DFT results

compound	space group	system	theory	remark	result	lab value
CuNiIr	No. 107	-	SevenNet-0 (machine-learned potential)	-	bulk modulus K 264 GPa	-
W₂Ti₃Si₂C₇	No. 160	-	HSE	-	calculated bandgap 0.00 eV	-
K2Na3H5	C2/m	-	HSE	-	formation enthalpy -0.21 eV atom⁻¹	-
PbGe₂Te₃	No. 8	(001) in-plane biaxial strain of -1%	r²SCAN	-	calculated smallest direct gap 1.063 eV	-
Mg2Sc2Cu3Zn	P-4m2	-	GGA-PBEsol	-	lowest optical phonon frequency at Γ (imaginary shown as negative) 56.43 cm^-1; phonon-limited in-plane resistivity ρab at 300 K 18.46 μΩ-cm; phonon-limited electrical resistivity ρc at 300 K 18.43 μΩ-cm; total EPC strength λ 0.402; conduction-electron mean free path at 300 K 6.002 nm	-
MgHg4Se2Te3	I-4m2	-	GGA-PBEsol	-	elastic tensor component C44 16.83 GPa; νH 0.368; polycrystalline longitudinal sound velocity 2.917 km/s; isotropic aggregate VS 1.333 km/s; Debye temperature from elastic constants 140.9 K	-
GaInZn₃S₆	No. 160	-	HSE	-	hole conductivity effective mass (directional harmonic mean) 0.478 mₑ	-
SnPb₄Te₅	No. 12	-	GFN1-xTB (tight binding)	without LO-TO splitting	top zone-centre optical mode 177 cm^-1	-
ScHfSi	No. 46	-	GGA-PBEsol	-	mean density of states in a window of roughly ±0.2 eV centred on EF 1.129 states/eV per atom; Hill-averaged shear modulus GH 67.68 GPa; VRH Young's modulus 169.6 GPa; νH 0.253; polycrystalline longitudinal sound velocity 5.245 km/s; isotropic aggregate VS 3.015 km/s	-
AgPd₆Pt	No. 225	-	r²SCAN	-	mean density of states in a window of roughly ±0.2 eV centred on EF 1.431 states/eV per atom	-
chalcopyrite AgGaSe2	I-42d	+1.6% uniaxial strain along [110]	PET-OMAD-S+D3(BJ) (machine-learned potential)	-	mean atomic volume 23.6 A^3/atom	unstrained AgGaSe2 (I-42d): volume = 24.42 Å³/atom (diffraction)
SnHg₄Se₃Te₂	No. 160	-	PET-OMAD-S (machine-learned potential)	-	formation enthalpy -0.17 eV atom⁻¹	-
TlGa2AlAs4	I-42m	-	revM06	-	mean atomic volume 24.2 A^3/atom	-
MgBaO₂	No. 152	-	GGA-PBEsol	-	calculated bandgap 3.24 eV	-
ZrHfS₄	No. 12	-	rev-vdW-DF2	-	calculated bandgap 0.75 eV	-
AlInAsSb	No. 25	-	r²SCAN	-	mean atomic volume 28.6 A^3/atom	-
MgInF₃	No. 221	-	vdW-DF-cx	-	lowest optical phonon frequency at Γ (imaginary shown as negative) 73.67 cm^-1	-
cubic perovskite FeSrO₃	-	(110) in-plane biaxial strain of +3%	r2SCAN+rVV10	-	mean density of states in a window of roughly ±0.2 eV centred on EF 0.146 states/eV per atom; spin polarization P close to the Fermi level 38.59 %; max. atomic spin moment ms 3.437 μB	unstrained FeSrO3 (perovskite, Pm-3m): ordered moment = 2.7 μB (for Fe, 77 K, helical spin structure)
ZnMg₃Ba₄Ge₄	No. 121	-	r2SCAN+SOC	-	mean density of states in a window of roughly ±0.4 eV centred on EF 0.124 states/eV per atom	-
Th₂NAsO	No. 156	+1.5% biaxial (0001) strain at constant perpendicular cell length	HSE	-	calculated smallest direct gap 1.749 eV	-
SnGaAlMgAs₄	No. 82	-	GGA-PBEsol	without LO-TO splitting	top zone-centre optical mode 329 cm^-1	-
Pt₃Cu₂	No. 164	-	GGA-PBEsol	without LO-TO splitting	top zone-centre optical mode 256 cm^-1	-
ScLaP₂	No. 123	lattice fixed to that of LaYP₂	HSE12s	-	mean density of states in a window of roughly ±0.2 eV centred on EF 0.034 states/eV per atom	-
BiIn	No. 129	-	r²SCAN	doubtful: it relaxed to a cell whose proportions differ from the given one's by over 8%	mean density of states in a window of roughly ±0.2 eV centred on EF 0.248 states/eV per atom; mean Fermi speed 6.580 10⁵ m/s	-